formula	space group	case	method	remark	calculated bandgap [eV]	measured
(010)-oriented Al2 Hf1 Ir1 surface	Cmcm	thickness t = 19.1 Å	rev-vdW-DF2	-	0.00	-
(11-20)-oriented As3 Cd2 K1 Mg2 surface	R-3m	thickness t = 6.6 Å	DFT (PBEsol)	-	0.61	-
Se8 Sn1 Ti2 Zr1	C2/m	two-dimensional (2D) nanosheet, 1-layer slab	r2SCAN meta-GGA	-	0.00	-
ordered Ta0.25Nb0.75Co3	Im-3m	-	MS1	-	0.00	-
CuAlSTe	Cc	(010) surface, 7.9 Å film	HSE06 hybrid DFT	-	2.33	-
Au2 Ba1 F12	P-4m2	-	vdW-DF-cx	-	1.28	-
Rh5 Si3	Pbam	-	HSE06 hybrid DFT	-	0.00	-
Ti4AlSiN2	P-6m2	(11-20) surface, 4.4 Å film	r2SCAN meta-GGA	-	0.00	-
Bi3 P1 Rh4 S4	R3	-	HSE06 hybrid DFT	-	1.04	-
Bi1 Hf1 Mg1	-	slab cut parallel to the (100) plane, t_film ≈ 11 Å, surface ∥ parent {110}_tet, Hg replacing the outermost Mg	r2SCAN meta-GGA	-	0.00	-
In2 S4 Se1	I4/m	-	DFT (PBEsol)	-	1.59	-
(11-20)-oriented Fe2 Si1 surface	P-3m1	thickness t = 3.9 Å	HSE06 hybrid DFT	-	0.00	-
GdNbO4	P2/c	(001) surface, 10.6 Å film	r2SCAN meta-GGA	-	3.94	GdNbO4 (C2/c): optical gap 4.93 eV (from a fit that allows for excitons, at an unstated temperature, by diffuse reflectance, on a powder)
Ba1 F4 H2 O2 Te1	Pmn21	-	PBEsol+D3(BJ)	-	4.89	optical gap 5.9 eV
Lu1 O4 Ta1	I41/a	-	HSE06 hybrid DFT	-	6.04	-
Cs2 H2 Pd1	I4/mmm	-	SCAN	-	1.60	-
S2 Se1 Te3 Zn6	Cm	-	DFT (PBEsol)	-	0.82	-
(11-20)-oriented As2 C2 Nb3 Ti1 surface	P3m1	thickness t = 8.2 Å	r2SCAN+rVV10	-	0.00	-
Br1 Cl3 Cs2 Sn1	I4mm	-	HISS+SOC	-	2.19	-
(100)-oriented Al2 Zr3 surface	P42/mnm	thickness t = 11.4 Å	DFT-LDA	-	0.00	bulk Al2 Zr3 (P42/mnm): band gap 0 eV (metallic, no gap)
Ba2PtSi	R3m	(11-20) surface, 6.5 Å film	HSE06 hybrid DFT	-	0.00	-
Cu2 Ge1 Hg1 S2 Se2	P1	-	PBEsol+D3(BJ)	-	0.00	-
(101)-oriented F8 Fe2 Mn1 surface	I-42m	thickness t = 4.3 Å	HISS	not the ground state	4.04	-
(11-20)-oriented F6 Ir1 K1 surface	R-3m	thickness t = 7.6 Å	HISS	-	3.02	-